Simulation summary

HSE06@PBE gives LiF in F-43m (at 6 GPa) a calculated minimum direct energy gap of 10.48 eV. When LiF (Fm-3m) at ambient pressure is measured, the band gap is 13.7 eV (single crystal, direct). PBEsol predicts that Os6Al2C in P4/mmm, tetragonal (lattice parameters set to Fe6Al2C values) has a calculated VBM–CBM gap of 0.00 eV. HSE06@PBE gives GeSi9 in Cm (+2% uniaxial strain along [010], other dimensions held) a calculated minimum direct energy gap of 1.569 eV. PBEsol predicts that MgCd2HgTe4 in Cm has a unit-cell edge length a of 15.18 angstrom, a unit-cell edge length b of 4.587 angstrom, a cell length c of 7.905 angstrom, a D_calc of 5.883 g/cm³, a mean NN distance of 2.795 angstrom and a cell angle beta (conventional cell) of 100.1 degrees. PBEsol gives ordered Ta0.5Nb0.5P in Pmm2, orthorhombic a V/N of 15.5 Å³/atom. PBEsol predicts that tungsten(VI) sulfide (WS3) in P4/nmm, tetragonal has a Young's modulus (Voigt–Reuss–Hill average) of 38.28 GPa and a Hill-averaged Poisson ratio of 0.323. LDA gives an isolated sheet of ordered Mo0.75W0.25S2 (+1.6% in-plane biaxial strain) an E_vac − E_VBM of 6.09 eV. GFN1-xTB (tight binding) predicts that niobium(IV) sulfide (NbS2) in P-3m1, trigonal has a lowest Γ-point phonon frequency excluding acoustic modes (imaginary reported as negative) of 136.7 cm^-1. PBE predicts that CaMg2Bi2 in P-3m1, trigonal has an electron effective mass of 0.04 m₀. PBE predicts that ordered Sn0.75Ge0.25O2 in C2/m, monoclinic (uniaxially strained by -3% along [100]) has a V/N of 11.7 Å³/atom. LDA gives rocksalt zinc monoxide (biaxially strained by -0.5% in the (001) plane) (remark: without LO-TO splitting) a highest Γ-point phonon frequency of 263 cm^-1. In experiments on unstrained ZnO (P63mc), the highest zone-centre phonon is 551.7 cm⁻¹ (single crystal, 10 K, inelastic neutron scattering). PBE+D3(BJ) gives NbReS2Se2 in P3m1, trigonal a formation energy per atom of -0.66 eV per atom.